DFT results

With vdW-DF3-opt2, we obtain for Cu2NiSn (space group No. 225) a magnetization M of 0.0 μ_B/atom.
Calculations on CrB-type NbB with r2SCAN+D4 yield a formation energy from the elements of -0.9 eV atom⁻¹.
With r2SCAN+D3, we obtain for Gd2O3 (space group No. 206) a magnetization M of 0.0 μ_B/atom.
With PBE+D3, we obtain for Mn3Sn (space group No. 194) a stiffness matrix element C33 of 257 GPa, a stiffness matrix element C44 of 38.4 GPa and a stiffness matrix element C66 of 73.3 GPa. Experiment gives Mn3Sn (P63/mmc) a C33 of 165.3 GPa (hexagonal kagome, antiferromagnetic, single crystal, 300 K, resonant ultrasound spectroscopy), a C44 of 52 GPa (hexagonal kagome, antiferromagnetic, single crystal, 300 K, resonant ultrasound spectroscopy) and a C66 of 50.8 GPa (hexagonal kagome, antiferromagnetic, single crystal, 300 K, resonant ultrasound spectroscopy).
With DFT-PBEsol, we obtain for CeB6 (space group Pm-3m) a stiffness matrix element C33 of 503 GPa, a stiffness matrix element C44 of 73.3 GPa and a stiffness matrix element C66 of 73.3 GPa. Experiment gives it a C44 of 81 GPa (single crystal, 200 K, ultrasonic).
With LAK, we obtain for Rb2AgVS4 (space group Fddd) a lattice parameter a of 5.960 Å, a b-axis length of 13.495 Å and a cell parameter along the c axis of 23.013 Å. Experiment gives it a = 5.82, b = 13.359, c = 23.184 Å (diffraction, on the paper's own axes).
Calculations on B20 FeGe (space group No. 198) with revPBE+D3 yield a magnetization M of 0.5 μ_B/atom. In the lab, it shows a saturation moment per atom of 0.5 μB (cubic B20).
With r2SCANh, we obtain for Bi4O3(BO3)2 (space group No. 14) a lattice parameter a of 11.104 Å, a b-axis length of 6.640 Å, a cell parameter along the c axis of 11.050 Å and a β angle of 91.01 deg.
With mTASK, we obtain for zinc-blende InAs (based on the r²SCAN-rVV10 crystal structure) a calculated smallest direct band-gap energy Eg,dir of 0.98 eV. In experiments on it, the band gap is 0.36 eV.
With PBE+D3, we obtain for pyrite-type CoSe2 a V/N of 16 Å3/atom. Experimentally, it has a volume of 16.76 Å³/atom (diffraction).
With DFT-r2SCAN, we obtain for YNiSi3 (space group Cmmm) a longitudinal sound velocity of 7.35 km/s, a speed of sound (shear) of 4.45 km/s and a TD of 577 K. In the lab, it shows a Debye temperature of 466 K (orthorhombic Cmmm, single crystal, calorimetric, thermal relaxation calorimetry).
Calculations on antifluorite Rb2S (space group Fm-3m) with LAK yield a lattice parameter a of 7.743 Å. When it is measured, a = 7.64 Å (CaF2 type (C1)).
With DFT-r2SCAN, we obtain for spinel MnCr2S4 a V/N of 18 Å3/atom. Experimentally, it has a volume of 18.45 Å³/atom (diffraction).
With MS2, we obtain for cubic perovskite BaIrO3 a lattice parameter a of 4.018 Å. Experimentally, BaIrO3 (Pm-3m) has a = 4.101 Å (diffraction).
Calculations on hydroxyl topaz (Al2SiO4(OH)2) (space group No. 62) with r2SCAN+D3 yield a V/N of 8 Å3/atom.
Calculations on beta-Ge3N4 (space group No. 176) with RPBE yield a formation energy from the elements of 0.1 eV atom⁻¹. Experimentally, Ge3N4 (phase not stated) has a formation enthalpy of -68.2 kJ/mol (298 K).